Experiment gives FeGe (P6/mmm) an ordered moment of 1.6 μB (single crystal, for Fe, 4.2 K, single-crystal neutron diffraction). When hexagonal FeGe (P6/mmm) is calculated with r2SCAN, the density of states N(E) averaged over approximately EF ± 0.4 eV is 0.541 states/eV per atom, the spin polarization near the Fermi level is -6.16 % and the largest local spin magnetic moment μ_spin is 2.419 μB.
We ran PBEsol on cubic ScVFe4 (F-43m) (remark: doubtful) and found that its density of states N(E) averaged over approximately EF ± 0.4 eV is 1.176 states/eV per atom, its spin polarization near the Fermi level is -17.48 % and its largest local spin magnetic moment μ_spin is 1.678 μB.